Crystal & Symmetry & System & Method & Remark & Result & expt. \\
\hline
MoSeTe & P6$_3$mc, hexagonal & P = 8 GPa & DFT-LDA & - & conduction-band effective mass 0.41 mₑ & - \\
TaRhS$_4$ & - & nanosheet & DFT (PBEsol) & - & valence band maximum below the vacuum level 5.81 eV & - \\
NiAg & R-3m & - & RPBE & - & net magnetic moment μ 0.13 μ_B/atom & - \\
cadmium germanium diphosphide chalcopyrite & - & - & DFT (PBE) & - & density ρ 4.437 g/cm^3; mean nearest-neighbor separation 2.418 Å; lattice parameter along the a axis 5.804 Å; c lattice constant 10.98 Å; average distance from the Cd site to its 4 nearest neighbors 2.582 Å & density 4.48 g/cm³ (chalcopyrite), a = 5.741, c = 10.775 Å (chalcopyrite, 298 K) \\
Ag$_3$Cu$_3$Sn$_2$ & Pm, monoclinic & +2% strain along [001], no Poisson relaxation & PET-OMat-S (machine-learned potential) & - & strain energy per atom 1.888 meV atom⁻¹; σ$_{uniaxial}$ (tensile > 0) 1.720 GPa & - \\
TiTaAl$_2$ & Pmmm, orthorhombic & - & DFT (PBE) & - & volume 16.5 Å^3/atom & - \\
AuCuGe$_2$ & P$\bar{3}$m1, trigonal & (10$\bar{1}$0) in-plane biaxial strain of +2% & PET-MAD-S 1.6 (machine-learned potential) & - & strain energy per atom 5.586 meV atom⁻¹; average in-plane stress (σ$_{xx}$ + σ$_{yy}$)/2 (tensile > 0) 2.425 GPa & - \\
alpha-tin(II) oxide & - & (001) in-plane biaxial strain of +1.5% & DFT-LDA & - & theoretical smallest direct gap 1.942 eV & unstrained SnO (P4/nmm): smallest direct gap 2.27 eV \\
PbBi$_2$SnO$_6$ & R3, rhombohedral & (10$\bar{1}$0) in-plane biaxial strain of -1% & RPBE & - & harmonic average of the effective mass of holes over crystal directions 1.311 mₑ & - \\
PbBr$_2$ (plumbous bromide) & - & nanosheet & DFT (PBE) & - & theoretical band gap 2.77 eV & - \\
MnGa & Pm$\bar{3}$m, cubic & - & r2SCAN meta-GGA & - & net magnetic moment μ 1.74 μ_B/atom & - \\
Nb$_3$Mo$_3$PtAl & R3, rhombohedral & - & revPBE & - & density of states within about 0.2 eV of the Fermi energy 1.248 states/eV per atom & - \\
Ga$_6$AsSb$_5$ & Cm, monoclinic & (001) in-plane biaxial strain of -1% & r2SCAN meta-GGA & - & volume 27.4 Å^3/atom & - \\
PbSi$_3$C$_2$Ge$_2$ & Cmm2, orthorhombic & - & WC & - & density of states within about 0.2 eV of the Fermi energy 0.273 states/eV per atom & - \\
inverse spinel MgGa2O4 & Imma & - & GFN1-xTB (tight binding) & - & volume 10.6 Å^3/atom & - \\
K$_2$MgHfO$_4$ & C2/m, monoclinic & [001] axis strained uniaxially by +2% & DFT (PBEsol) & - & lattice parameter along the a axis 12.19 Å; b-axis length 3.180 Å; c lattice constant 5.643 Å; density ρ 5.296 g/cm^3; mean nearest-neighbor separation 2.244 Å; min. K–1NN distance 2.662 Å & - \\
CuGa$_5$Se$_8$ & P$\bar{4}$2m, tetragonal & -3.6% strain along [110], no Poisson relaxation & DFT (PBEsol) & - & theoretical smallest direct gap 0.439 eV & - \\
BeNiO$_2$ & P3m1, trigonal & - & r2SCAN meta-GGA & - & largest on-site spin moment 1.552 Bohr magnetons & - \\
La2HfN2O2 & P-6m2 & - & r2SCAN meta-GGA & - & volume 16.1 Å^3/atom & - \\
MgCdCo4O8 & F-43m & +0.75% biaxial strain in the (110) plane & DFT (PBE) & - & strain energy per atom 0.945 meV atom⁻¹; average in-plane stress (σ$_{xx}$ + σ$_{yy}$)/2 (tensile > 0) 2.175 GPa & - \\
TiSe2 & - & sheet & DFT (PBE) & - & density of states within about 0.2 eV of the Fermi energy 0.304 states/eV per atom & - \\
Ag$_7$In$_3$ & P3m1, trigonal & (0001) in-plane biaxial strain of -2.25% & DFT-LDA & doubtful & strain energy per atom 11.49 meV atom⁻¹ & - \\
NiAs-type titanium monosulphide & - & (0001) in-plane biaxial strain of +1.5% & DFT-LDA & - & density of states within about 0.2 eV of the Fermi energy 0.648 states/eV per atom; average electron speed at the Fermi level 2.811 10⁵ m/s; strain energy per atom 5.046 meV atom⁻¹; average in-plane stress (σ$_{xx}$ + σ$_{yy}$)/2 (tensile > 0) 3.606 GPa & - \\
rutile (titanium(IV) oxide) & - & P = 4.5 GPa & Buckingham (force field) & - & volume 9.9 Å^3/atom & TiO2 (P42/mnm) at ambient pressure: volume 10.39 Å³/atom (300 K, diffraction) \\